Simulation summary

* GeSi5 (Imm2), +3.6% shear strain between [100] and [001]: PET-MAD-S 1.6 (machine-learned potential) energy relative to the unstrained cell 5.927 meV/atom, shear stress 2.475 GPa
* SrCaNCl (R3m), +2.4% biaxial strain in the (0001) plane: PBE volume 22.1 Å³ per atom
* MgHgH₃F (Amm2, orthorhombic): PBEsol lattice constant a 3.072 Å, lattice constant b 6.518 Å, lattice constant c 7.134 Å, density 5.740 g/cm³, mean distance to the nearest neighbour 1.896 Å
* Sc2GaIn3N6 (Cm), -3% biaxial strain in the (100) plane: PBE electron effective mass 0.20 electron masses
* Zr₂HfTaGe₄ (Pmmm, orthorhombic), biaxially strained by -1% in the (010) plane: PBE density of states within about 0.2 eV of the Fermi level 0.455 states/eV per atom, energy relative to the unstrained cell 4.020 meV/atom, mean in-plane stress, positive in tension -3.393 GPa
* marcasite FeS2 (Pnnm): LDA lowest optical phonon at the zone centre (negative if imaginary) 212.9 cm⁻¹
* 21R-SiC (R3m, rhombohedral), +4.5% uniaxial deformation along [0001]: non-SCC DFTB (tight binding) volume 11.0 Å³ per atom; vs experimental value: unstrained SiC (P3m1): volume 10.35 Å³/atom (diffraction)
* CdAuP₃ (C2/m, monoclinic): WC density of states at the Fermi level 0.212 states/eV per atom
* La2YAl3O9 (P4/mmm), -0.75% biaxial strain in the (001) plane: PBE calculated smallest direct gap 3.476 eV
* C15 TaV₂ (Fd-3m, cubic): PBE density of states within about 0.2 eV of the Fermi level 1.348 states/eV per atom
* MgCuO₂ (P-6m2, hexagonal): r2SCAN (remark: doubtful: a missing or small moment may come from starting with too little spin, or none) density of states within about 0.2 eV of the Fermi level 0.427 states/eV per atom, mean Fermi velocity 2.963 10⁵ m/s
* Sn₂HfZrO₆ (P4/mmm, tetragonal), keeping the Pb₂HfZrO₆ lattice: LAK (remark: doubtful) electron effective mass 0.29 electron masses
* Si₅C₃Ge₂ (I-4m2, tetragonal), biaxially strained by +0.8% in the (001) plane: SevenNet-l3i5 (machine-learned potential) (remark: doubtful: it relaxed to a cell whose proportions differ from the given one's by over 8%) volume 14.4 Å³ per atom
* 2H-Ge, +0.8% uniaxial deformation along [11-20]: PBE energy relative to the unstrained cell 0.419 meV/atom, uniaxial stress, positive in tension 0.785 GPa
* Sr₂HfRuO₆ (I4/m, tetragonal): optB88-vdW density of states within about 0.2 eV of the Fermi level 0.277 states/eV per atom, spin polarisation near the Fermi level -95.16 %, largest spin moment on one atom 1.383 μB
* InGa2N3 (P3m1), +1.2% uniaxial strain along [1-100]: GFN1-xTB (tight binding) energy relative to the unstrained cell 0.763 meV/atom, uniaxial stress, positive in tension 1.394 GPa
* BaTiO₃ (Amm2, orthorhombic): SevenNet-l3i5+D3(BJ) (machine-learned potential) volume 13.1 Å³ per atom; vs experimental value: volume 12.87 Å³/atom (diffraction)
* Cr₂PAs (Pmn2₁, orthorhombic), +3% axial strain along [010] at fixed cross-section: PBE calculated band gap 0.00 eV
* WSn2S6 (P-3m1): PBE density of states within about 0.2 eV of the Fermi level 0.207 states/eV per atom
* TaIrCo₂ (P4/mmm, tetragonal): PBEsol bulk modulus 298 GPa
* cubic perovskite SrSnO₃, under 8 GPa: r2SCAN calculated band gap 2.76 eV; vs experimental value: SrSnO3 (Pnma) at ambient pressure: band gap 3.93 eV
* Bi2O2S (I4/mmm): HSE06 calculated smallest direct gap 2.273 eV
* Co₃NiSi₈ (Cmmm, orthorhombic): PBE longest distance from Ni to its first shell of neighbours 2.354 Å
* CuBr₂, 2D sheet: PBE magnetic moment 0.00 μB per atom
* Fe₃CoPt₃Ni₅ (Pmm2, orthorhombic): PBE density of states within about 0.4 eV of the Fermi level 0.838 states/eV per atom, spin polarisation near the Fermi level -54.21 %, largest spin moment on one atom 3.050 μB
* Al₂B₄N₅P (Cm, monoclinic), under 0.5 GPa: rVV10 density of states within about 0.4 eV of the Fermi level 0.092 states/eV per atom
* InAu7O4 (C2/m): revPBE (remark: doubtful) hole mass (harmonic mean over directions) 1.031 m_e
* RbSb2 (Fd-3m): PET-OMAD-S (machine-learned potential) longitudinal speed of sound in a polycrystal 3.193 km/s, transverse speed of sound in a polycrystal 1.742 km/s, elastic Debye temperature 182.8 K
* ZnSbAsO (P4/nmm, tetragonal): r2SCAN lattice constant a 3.895 Å, lattice constant c 8.982 Å, density 6.778 g/cm³, mean distance to the nearest neighbour 2.403 Å, shortest distance from O to its first shell of neighbours 2.274 Å, longest distance from O to its first shell of neighbours 2.274 Å
* TiS₂, 2D sheet, keeping the TiSe₂ lattice: PBEsol electron affinity 5.71 eV
* SrCdSn2 (Amm2): PET-MAD-S 1.6 (machine-learned potential) formation energy -0.30 eV per atom
* TiMoSe₄ (P-6m2, hexagonal), +2% uniaxial deformation along [0001]: PBE+D3(BJ) volume 20.6 Å³ per atom